Simulation summary

| formula | space group | case | theory | remark | result | experimental value |
|---|---|---|---|---|---|---|
| Ca2AlCrF10 | #2 | pressurized to 6 GPa | hybrid DFT (HSE06) | - | volume 12 Å³/atom | - |
| HfTaS2Se2 | - | ultrathin sheet | DFT (LDA) | - | calculated band gap 0.0 eV | - |
| CoAgAu5 | R3m | spins ferromagnetic | DFT (r2SCAN) | - | volume 17 Å³/atom | - |
| C10H8Cl2CuI2N2 | #2 | +1% uniaxial strain parallel to [100] | PBEsol+DMFT | - | largest lasting moment of a d shell in the paramagnet 0.709 μB; largest instantaneous moment of a d shell 0.861 μB | - |
| LiTlTiF6 | P312 | +3% biaxial strain in the (0001) plane | SevenNet-0 (machine-learned potential) | - | energy relative to the unstrained cell 4.125 meV/atom; mean in-plane stress, positive in tension 1.261 GPa | - |
| alpha-SnSe | Pnma | -0.75% uniaxial strain along [001] | vdW-DF-C09 | - | mean electron mass 0.19 m_e | - |
| strontium aluminum niobate | #123 | +2% [001] uniaxial strain, lateral dimensions fixed | HLE17 | - | calculated smallest direct gap 1.447 eV | - |
| SrCaInN | #63 | - | SevenNet-l3i5 (machine-learned potential) | without LO-TO splitting | top optical phonon 379 cm-1 | - |
| MgSc2Ir | #123 | - | HSE12s | - | density of states within about 0.2 eV of the Fermi level 0.353 states/eV per atom; mean Fermi velocity 6.808 10⁵ m/s | - |
| Sc8AsP3Te4 | #166 | - | DFT-PBEsol | - | volume 21 Å³/atom | - |
| TaMoIrRh | Pmmm | - | DFT-PBEsol | without LO-TO splitting | top optical phonon 226 cm-1 | - |
| TiNbInC | P-3m1 | - | MACE-MPA-0 (machine-learned potential) | - | bulk modulus 147 GPa | - |
| RaMgBiH | #156 | - | DFT (r2SCAN) | - | elastic constant C13 16.49 GPa; elastic constant C33 42.46 GPa; elastic constant C44 25.03 GPa; Poisson's ratio (Hill average) 0.218; longitudinal speed of sound in a polycrystal 3.059 km/s; transverse speed of sound in a polycrystal 1.836 km/s | - |
| Mn2Ag5Ga | P2/m | - | PET-OMat-S (machine-learned potential) | - | volume 17 Å³/atom | - |
| TiPtPb | #216 | in the HfPtPb lattice | hybrid DFT (HSE06) | - | mean distance to the nearest neighbour 2.774 Å; mean distance from the Ti site to its 4 nearest neighbours 2.774 Å | - |
| chalcopyrite copper thiogallate | #122 | -2% uniaxial strain parallel to [110] | DFT (r2SCAN) | - | volume 18 Å³/atom | unstrained CuGaS2 (I-42d): volume = 18.72 Å³/atom (diffraction) |